{"formula": "C40 TaSi2", "xc": "vdW-DF3-opt2", "net spin moment [μB/atom]": 0.00}
{"formula": "YbAgGe", "sg": "P-62m", "xc": "vdW-DF-cx", "net spin moment [μB/atom]": 0.00}
{"formula": "CeN", "sg": "#225", "xc": "BLYP", "net spin moment [μB/atom]": 0.28}
{"formula": "La3Se4", "sg": "#220", "xc": "r2SCAN+rVV10", "net spin moment [μB/atom]": 0.00}
{"formula": "NiAs-type NiS", "xc": "revPBE", "remark": "in its own antiferromagnetic order", "net spin moment [μB/atom]": 0.00}
{"formula": "C40 NbSi2", "xc": "vdW-DF-cx", "net spin moment [μB/atom]": 0.00}
{"formula": "cubic elpasolite MnKCs2F6", "xc": "optB88-vdW", "net spin moment [μB/atom]": 0.40}
{"formula": "calcite-type VBO3", "sg": "R-3c", "xc": "B3LYP", "net spin moment [μB/atom]": 0.40, "expt.": "net moment 0.362 μB/atom (from static magnetisation)"}
{"formula": "YbFe2O4", "sg": "R-3m", "xc": "LDA", "net spin moment [μB/atom]": 0.03}
{"formula": "CeB4", "sg": "#127", "xc": "SCAN", "remark": "in its own antiferromagnetic order", "net spin moment [μB/atom]": 0.00}
{"formula": "Heusler SnTiNi2", "xc": "vdW-DF-cx", "net spin moment [μB/atom]": 0.00}
{"formula": "orthorhombic Fe2CuS3", "xc": "r2SCAN0", "remark": "in its own antiferromagnetic order", "net spin moment [μB/atom]": 0.00}
{"formula": "gamma-Ni2SiO4", "xc": "LAK", "net spin moment [μB/atom]": 0.57}
{"formula": "Ca3Cr2Si3O12", "sg": "Ia-3d", "xc": "r2SCAN+rVV10", "remark": "in its own antiferromagnetic order", "net spin moment [μB/atom]": 0.00}
{"formula": "TiBr2", "sg": "#164", "xc": "r2SCAN+D4", "remark": "in its own antiferromagnetic order", "net spin moment [μB/atom]": 0.00}
{"formula": "CrF3", "sg": "#167", "xc": "SCAN", "remark": "in its own antiferromagnetic order", "net spin moment [μB/atom]": 0.00}
{"formula": "PbFeO4B", "sg": "#62", "xc": "AM05", "remark": "in its own antiferromagnetic order", "net spin moment [μB/atom]": 0.00}
{"formula": "Heusler InTiPd2", "xc": "revPBE", "net spin moment [μB/atom]": 0.00}
{"formula": "tolbachite (CuCl2)", "sg": "#12", "xc": "r2SCAN+U+rVV10", "remark": "in its own antiferromagnetic order", "net spin moment [μB/atom]": 0.00}
{"formula": "NiLa3", "sg": "#62", "xc": "RPBE", "net spin moment [μB/atom]": 0.00}
{"formula": "VCl3", "sg": "#148", "xc": "r2SCAN+D4", "remark": "in its own antiferromagnetic order", "net spin moment [μB/atom]": 0.00}
{"formula": "zircon-type VCeO4", "xc": "optB86b-vdW", "net spin moment [μB/atom]": 0.17}
{"formula": "α-Cr2O3", "xc": "vdW-DF2", "remark": "in its own antiferromagnetic order", "net spin moment [μB/atom]": 0.00}
{"formula": "Heusler Mn2VGa", "sg": "Fm-3m", "xc": "PBEsol", "net spin moment [μB/atom]": 0.48, "expt.": "saturation moment per atom 0.47 μB (polycrystal, 5 K, magnetometry)"}
{"formula": "Pd", "xc": "PBE", "net spin moment [μB/atom]": 0.00}
{"formula": "Mo", "xc": "OFR2", "net spin moment [μB/atom]": 0.00}
{"formula": "NiPS3", "sg": "#12", "xc": "revPBE", "remark": "it relaxed far from the starting structure; in its own antiferromagnetic order", "net spin moment [μB/atom]": 0.00}
{"formula": "rutile-type OsO2", "xc": "MS2", "net spin moment [μB/atom]": 0.00}
{"formula": "α-Ta", "xc": "PBE+D3", "net spin moment [μB/atom]": 0.00}
{"formula": "B2 RuZr", "sg": "#221", "xc": "RPBE", "net spin moment [μB/atom]": 0.00}
{"formula": "C40 VSi2", "sg": "P6422", "xc": "r2SCAN-L", "net spin moment [μB/atom]": 0.00}
{"formula": "Heusler FeCo2Si", "xc": "PBE", "net spin moment [μB/atom]": 1.38, "expt.": "saturation moment per atom 1.49 μB (bulk)"}